Simulation summary

crystal, symmetry, experiment, method, formation energy [eV/atom]
Mg3V2O8, "R-3m, No. 166", -, r2SCAN meta-GGA, -2.82
I2O5, "P21/c, No. 14", formation enthalpy = -158.2 kJ/mol, r2SCAN meta-GGA, -0.22
V2O3F, "Imma, No. 74", -, r2SCAN+U, -2.67
CrPSe4, "C2/m, No. 12", -, r2SCAN+rVV10, -0.42
SrMoF5, C2/c, -, r2SCAN+U, -3.40
Re3N, "P-6m2, No. 187", -, r2SCAN meta-GGA, -0.10
Na4NpO5, "I4/m, No. 87", "formation enthalpy = -2300 kJ/mol (298.15 K, solution calorimetry)", r2SCAN meta-GGA, -2.44
Cr4OF11, "P1, No. 1", -, r2SCAN+U, -2.89